At the DFT (PBE) level, Co3Ga (P63/mmc) shows a density of states within about 0.2 eV of the Fermi level of 1.274 states/eV per atom, a spin polarisation near the Fermi level of -77.31 % and a largest spin moment on one atom of 1.339 μB. According to DFT (PBEsol), ScV4N5 (P4/mmm) has a density of states within about 0.2 eV of the Fermi level of 0.650 states/eV per atom. According to AM05, a film with its surfaces parallel to the (10-10) planes of Mg2PtSi (ca. 7 Å thick, in the ordered crystal's own setting, outermost Mg sites occupied by In) has a density of states within about 0.2 eV of the Fermi level of 0.434 states/eV per atom. According to DFT (PBE), a film with its surfaces parallel to the (010) planes of VNi2 (approx. thickness 7 Å, Cr instead of the outermost V) has a density of states within about 0.2 eV of the Fermi level of 1.291 states/eV per atom, a spin polarisation near the Fermi level of -0.46 % and a largest spin moment on one atom of 2.696 μB. At the DFT (PBEsol) level, HfTi2N3 (P-3m1) shows a density of states within about 0.2 eV of the Fermi level of 0.346 states/eV per atom, a shear modulus (Hill average) of 185.1 GPa, a Young's modulus (Hill average) of 456.5 GPa, an elastic constant C11 of 516.8 GPa, an elastic constant C12 of 141.8 GPa and an elastic constant C13 of 190.6 GPa. At the DFT (PBE) level, a (100)-oriented TiNbO4 surface (Cmmm) (9.9 Å thick film) shows a density of states within about 0.2 eV of the Fermi level of 0.408 states/eV per atom. According to DFT-LDA, Co2B (I4/mcm) has a density of states within about 0.2 eV of the Fermi level of 1.135 states/eV per atom, a spin polarisation near the Fermi level of -48.45 % and a largest spin moment on one atom of 0.795 μB. When Co2B (I4/mcm) is measured, the ordered moment is 0.8 μB (tetragonal CuAl2-type, for Co). At the r2SCAN meta-GGA level, a film with its surfaces parallel to the (10-10) planes of WMoGe2 (around 8 Å in thickness) shows a density of states within about 0.2 eV of the Fermi level of 0.658 states/eV per atom. At the r2SCAN meta-GGA level, CoNiCu2Al6 (P3m1) shows a density of states within about 0.2 eV of the Fermi level of 0.217 states/eV per atom. According to DFT-LDA, a (110)-oriented B2 NiAl surface (4.0 Å thick film) has a density of states within about 0.2 eV of the Fermi level of 0.659 states/eV per atom. According to DFT (PBEsol), a (100)-oriented PdAg2 surface (C2/m) (16.9 Å thick film) has a density of states within about 0.2 eV of the Fermi level of 0.331 states/eV per atom. According to DFT (PBEsol), a (100)-oriented Fe2SeTe surface (Pmmn) (5.8 Å thick film) has a density of states within about 0.2 eV of the Fermi level of 0.998 states/eV per atom and a largest spin moment on one atom of 1.568 μB. At the DFT (PBEsol) level, a (001)-oriented S-phase MgCuAl2 surface (7.0 Å thick film) shows a density of states within about 0.2 eV of the Fermi level of 0.406 states/eV per atom. According to DFT (PBE), a (0001)-oriented 4H-Ag surface (P63/mmc) (7.0 Å thick film) (remark: doubtful) has a density of states within about 0.2 eV of the Fermi level of 0.310 states/eV per atom. At the RPBE level, the (11-20) surface of HfZr3 (P-6m2) (4.8 Å film) shows a density of states within about 0.2 eV of the Fermi level of 1.567 states/eV per atom. At the DFT (PBEsol) level, TiMoSi2 (P21/m) shows a density of states within about 0.2 eV of the Fermi level of 0.551 states/eV per atom. According to r2SCAN meta-GGA, a (010)-oriented PtNiSi2 surface (Pmc21) (17.6 Å thick film) has a density of states within about 0.2 eV of the Fermi level of 0.408 states/eV per atom. According to PBE+D2, a (100)-oriented MnP-type NiSi surface (12.8 Å thick film) has a density of states within about 0.2 eV of the Fermi level of 0.428 states/eV per atom. At the DFT (PBE) level, a film with its surfaces parallel to the (001) planes of Cu (around 11 Å in thickness) (remark: doubtful) shows a density of states within about 0.2 eV of the Fermi level of 0.289 states/eV per atom. At the optB88-vdW level, W5Mo (Cmmm) shows a density of states within about 0.2 eV of the Fermi level of 0.516 states/eV per atom. According to DFT (PBEsol), a (11-20)-oriented AlB2-type MoB2 surface (13.6 Å thick film) has a density of states within about 0.2 eV of the Fermi level of 0.525 states/eV per atom. At the r2SCAN+rVV10 level, Cr3B4 (Immm) shows a density of states within about 0.2 eV of the Fermi level of 0.609 states/eV per atom. At the DFT-LDA level, the (110) surface of Ni3Sn2Sb2 (C2/m) (11.3 Å film) shows a density of states within about 0.2 eV of the Fermi level of 0.360 states/eV per atom. According to DFT (PBE), a sheet of PbTiTe3 (R3m) (2 layers) has a density of states within about 0.2 eV of the Fermi level of 0.537 states/eV per atom. According to optB86b-vdW, a (11-20)-oriented NiCu surface (P-6m2) (8.6 Å thick film) has a density of states within about 0.2 eV of the Fermi level of 1.149 states/eV per atom, a spin polarisation near the Fermi level of -37.47 % and a largest spin moment on one atom of 0.348 μB. At the revPBE level, a (100)-oriented Ca2Au2Pb surface (P4/mbm) (7.9 Å thick film) (remark: doubtful) shows a density of states within about 0.2 eV of the Fermi level of 0.581 states/eV per atom. According to DFT (PBE), the (11-20) surface of LiNiOS (P3m1) (4.5 Å film) has a density of states within about 0.2 eV of the Fermi level of 0.661 states/eV per atom. At the DFT (PBE) level, a (110)-oriented LaIr2As2 surface (P4/nmm) (4.3 Å thick film) shows a density of states within about 0.2 eV of the Fermi level of 0.407 states/eV per atom. According to PBE+D3(BJ), an atomically thin sheet of MoTe2 (P21/m) (thickness 1 layer) has a density of states within about 0.2 eV of the Fermi level of 0.260 states/eV per atom. According to LDA (VWN), a film with its surfaces parallel to the (010) planes of NiTi (approx. thickness 10 Å, Pt instead of the outermost Ni) has a density of states within about 0.2 eV of the Fermi level of 1.192 states/eV per atom. At the PBE+rVV10L level, the (110) surface of ScTaGa2As2 (F222) (4.4 Å film) shows a density of states within about 0.2 eV of the Fermi level of 0.449 states/eV per atom. At the DFT-LDA level, YVAl6 (I4mm) shows a density of states within about 0.2 eV of the Fermi level of 0.436 states/eV per atom.